YTaO4 (I-4m2) was studied in SevenNet-l3i5 (machine-learned potential), where its V/N equals 15.1 Å³ per atom. In experiments on YTaO4 (P2/c), the volume is 12.22 Å³/atom (diffraction).